Calculated properties

monoclinic Y$_4$CNS$_2$ in P2/m by HSE -> theoretical band gap 0.0 eV
cubic Al$_2$CuNi in Fm$\bar{3}$m by PET-OMat-S (machine-learned potential) -> lowest optical phonon at the zone centre (negative if imaginary) 142.8 cm⁻¹
ilmenite NiTiO3 in R-3, -1.5% uniaxial strain along [0001] by rVV10+U+SOC (remark: not the ground state) -> net magnetic moment 0.4 μB per atom [measured: unstrained NiTiO3 (R-3): saturation moment per atom 0.446 μB (in a saturating field, 1.5 K, pulsed-field magnetisation)]
rhombohedral ordered Hg$_{0.2}$Cd$_{0.6}$Zn$_{0.2}$Te in R3m by r2SCAN0 -> theoretical band gap 1.9 eV
Ag4CaAs2 in R-3m by PET-OMat-S (machine-learned potential) -> elastic constant C44 16.45 GPa, Poisson's ratio (Hill average) 0.370, longitudinal speed of sound in a polycrystal 3.475 km/s, transverse speed of sound in a polycrystal 1.576 km/s, elastic Debye temperature 194.2 K
rhombohedral CsSbSTe in R3m by HSE -> theoretical smallest direct gap 2.053 eV, hole mass (harmonic mean over directions) 0.573 m_e
cubic RhMn$_3$ in Pm$\bar{3}$m, +2.25% (001) biaxial strain by AM05 (remark: doubtful: the cells may be in different spin or electronic states, so their differences needn't come from the stated change; without LO-TO splitting) -> highest zone-center phonon frequency 218 cm⁻¹
trigonal ordered SnMoS$_{0.5}$Se$_{3.5}$ in P3m1, at the lattice parameters of Ti$_2$Mo$_2$SSe$_7$ by GGA-PBEsol -> density of states within about 0.4 eV of the Fermi level 0.340 states/eV per atom
orthorhombic ordered Cd$_{0.75}$Zn$_{0.25}$S in Pmm2 by HSE -> volume 24 Å³ per atom
KAgSe in P4/nmm, +5.4% shear strain between [001] and [110] by HSE -> lowest optical phonon at the zone centre (negative if imaginary) 50.18 cm⁻¹
orthorhombic ordered Ta$_{0.5}$Nb$_{0.5}$Ni$_3$ in Cmmm by BEEF-vdW -> volume 13 Å³ per atom
Y2TeSe in R3m by GGA-PBEsol -> volume 25 Å³ per atom